Q: What does PBEsol+SOC give for Hf$_2$Ti$_4$CN in #164?
A: The theoretical band gap is 0.0 eV.

Task: estimate the DFT (r2SCAN) result for SiSn in #8 (uniaxially strained by +1.5% along [010]).
Answer: theoretical band gap 0.0 eV

Task: estimate the PBE0 result for NaLiBi2O6 in R3.
Answer: theoretical band gap 2.3 eV

In experiments on GaTe0.5Se0.5 (alloy, monoclinic, C2/m), the band gap is 1.8 eV (nanostructure, photoluminescence).
Q: What does PBE+D3(BJ) give for Ga$_2$TeSe in #156 (P = 2 GPa)?
A: The theoretical band gap is 0.2 eV.

Q: What does DFT-PBEsol give for Mo$_2$WS$_6$ in #156?
A: The theoretical band gap is 0.8 eV.

Task: estimate the LAK result for Al$_3$LuLa$_2$O$_9$ in #65 (P = 6 GPa).
Answer: theoretical band gap 4.0 eV

Task: estimate the DFT-PBEsol result for AgInCu$_2$Au$_2$ in #107.
Answer: theoretical band gap 0.0 eV

Task: estimate the DFT-PBE result for Al$_6$MoTi in #123 (uniaxially strained by +2% along [001]).
Answer: theoretical band gap 0.0 eV

Task: estimate the hybrid DFT (HSE06) result for SnHfS$_4$ in #10 (biaxially strained by +1.5% in the (100) plane).
Answer: theoretical band gap 0.3 eV

Task: estimate the GW (G0W0 from PBE) result for GaBN$_2$ in #25 (P = 3 GPa).
Answer: theoretical band gap 3.6 eV

Task: estimate the DFT-PBE result for Zn$_4$CdS$_4$Te in #160.
Answer: theoretical band gap 0.0 eV

Q: What does DFT (r2SCAN) give for RhMo$_2$ in #225?
A: The theoretical band gap is 0.0 eV.

Q: What does revTPSS give for GaScYN$_3$ in #107 (with the lattice vectors of YScAlN$_3$)?
A: The theoretical band gap is 0.5 eV.

Q: What does hybrid DFT (HSE06) give for Sn$_2$Hf$_2$Se$_3$S$_5$ in #8 ([010]–[100] shear strain: +3%) (remark: doubtful: the step to a band edge, which was taken from another method's bands, may not hold here)?
A: The theoretical band gap is 0.0 eV.

Task: estimate the DFT-PBE result for WMo7 in P2/m (-0.8% biaxial strain in the (100) plane).
Answer: theoretical band gap 0.0 eV

Task: estimate the PBE+rVV10L result for ZnCd$_2$MgO$_4$ in #156 (remark: doubtful: the gap is so narrow that the bands may be crossed or inverted).
Answer: theoretical band gap 0.1 eV

Measurements on MoWS2Se2 (alloy, P63/mmc) find an optical gap of 1.74 eV (nanostructure, UV-Vis absorbance).
Task: estimate the HSE06@PBE result for MoWS$_2$Se$_2$ in #156 (biaxially strained by -0.5% in the (0001) plane).
Answer: theoretical band gap 1.2 eV

Q: What does DFT-PBE give for Au2AgAl in P-6m2 (at 0.5 GPa)?
A: The theoretical band gap is 0.0 eV.

In the lab, Al0.5In0.5N (alloy, wurtzite, P63mc) shows an optical gap of 2.56 eV (film, sputtered on sapphire, degenerate n-type 10^20-10^21 cm-3, Burstein-Moss shifted).
Q: What does GW (G0W0 from PBE) give for AlInN$_2$ in #115?
A: The theoretical band gap is 1.8 eV.

Task: estimate the HSEsol result for GaAlCo$_2$Ag$_2$O$_6$ in #25 (non-spin-polarized).
Answer: theoretical band gap 0.0 eV

Q: What does DFT-PBE give for SnTiSr$_2$O$_6$ in #225?
A: The theoretical band gap is 3.0 eV.

Q: What does DFT-PBEsol give for Mn6AgZnN2 in P4/mmm (+2.4% uniaxial strain along [100])?
A: The theoretical band gap is 0.0 eV.

In the lab, Si0.5Ge0.5 (alloy, amorphous) shows an optical gap of 1.45 eV (film, hydrogenated a-Si,Ge:H, about 50 at.% Ge, glow discharge, Tauc plot).
Q: What does DFT (LDA) give for SiGe in #156?
A: The theoretical band gap is 0.4 eV.

Task: estimate the DFT (LDA) result for Al$_2$TlCAs in #99 (with the lattice vectors of TlAl$_2$CP).
Answer: theoretical band gap 0.0 eV

Task: estimate the HSE06@PBE result for Li8PbO6 in R-3.
Answer: theoretical band gap 4.0 eV

In experiments on Ni (Fm-3m) at ambient pressure, the band gap is 0 eV (a metal, no gap).
Q: What does DFT-PBE give for nickel (Ni) (P = 3 GPa)?
A: The theoretical band gap is 0.0 eV.

Task: estimate the DFT-PBEsol result for WTa$_2$C$_3$ in #12 (biaxially strained by +1% in the (001) plane).
Answer: theoretical band gap 0.0 eV

Q: What does DFT-PBE give for V10Sn3Si3 in P-62m (on the lattice of V10Ge3Si3)?
A: The theoretical band gap is 0.0 eV.

Task: estimate the DFT (r2SCAN) result for La-123 (LaBCO).
Answer: theoretical band gap 0.0 eV

Task: estimate the DFT-PBE result for In2GaAlO6 in Cm ((001) in-plane biaxial strain of +1%).
Answer: theoretical band gap 1.4 eV

In the lab, AgBr (Fm-3m) shows a band gap of 2.68 eV (indirect).
Q: What does revPBE give for B1 silver monobromide?
A: The theoretical band gap is 0.8 eV.

Task: estimate the optB88-vdW result for HfTiNbN3 in P-3m1.
Answer: theoretical band gap 0.0 eV